First-principles data

GGA-PBE run on YNi2Ge (Pnma) finished: magnetic moment = 0.0 μ_B/atom
GGA-PBEsol run on Nd2NiO4 (#69) finished: volume per atom = 12 Å³/atom; vs measured: Nd2NiO4 (Cmce): volume 13.04 Å³/atom (diffraction)
r²SCAN run on AgBiO2 (#15) (remark: without LO-TO splitting) finished: highest phonon wavenumber at q = 0 (without LO–TO splitting) = 418 cm-1
GGA-PBEsol run on Pd6Si2Ge (#189) finished: electronic DOS in a window of about ±0.4 eV centered on the Fermi energy = 0.204 states/eV per atom, energy difference ΔE with respect to the P-6 ordered configuration = 34.27 meV atom⁻¹
GGA-PBEsol run on HfWN2 (#187), uniaxial [0001] strain of -1.2% finished: lattice parameter a = 2.928 Å, lattice parameter c = 5.781 Å, crystallographic density D_x = 15.10 g/cc, average nearest-neighbour interatomic distance = 2.185 Å, smallest first-neighbour distance of tungsten = 2.145 Å, maximum distance from W to its first-shell neighbors = 2.145 Å
PBE+D3(BJ) run on KAgGeS3 (#4) (remark: doubtful) finished: harmonic mean of the directional hole effective masses = 1.262 m₀
GFN1-xTB (tight binding) run on ordered AlP0.5As0.5 (#160), keeping the Ga2PAs lattice finished: elastic stiffness constant C44 = 26.96 GPa, polycrystalline Poisson's ratio ν (Hill average) = 0.230, polycrystalline longitudinal sound velocity = 5.482 km/s, transverse sound velocity v_t of the polycrystalline aggregate = 3.248 km/s, θ_D from elastic constants = 375.7 K
optB88-vdW run on SrCd2As2 (#164), uniaxial [1-100] strain of +2% finished: strain energy = 2.591 meV atom⁻¹, longitudinal stress in uniaxial tension (+) or compression (−) = 1.565 GPa
PET-MAD-S 1.6 (machine-learned potential) run on CuTl5Se8 (#111) finished: shear modulus (VRH average) = 14.80 GPa, Hill Young's modulus E_H = 37.93 GPa, elastic stiffness constant C11 = 40.52 GPa, elastic stiffness constant C12 = 23.12 GPa, elastic stiffness constant C13 = 23.38 GPa, elastic stiffness constant C33 = 39.57 GPa
r²SCAN run on ordered Nb0.5Ta2.5ZrSi2 (#35) finished: electronic DOS in a window of about ±0.4 eV centered on the Fermi energy = 0.557 states/eV per atom
GGA-PBE run on HfVO4 (#115) finished: formation energy = -2.7 eV per atom
optB88-vdW run on PtNiSi2 (#31), uniaxial [010] strain of -1.5% finished: electronic DOS in a window of about ±0.2 eV centered on the Fermi energy = 0.275 states/eV per atom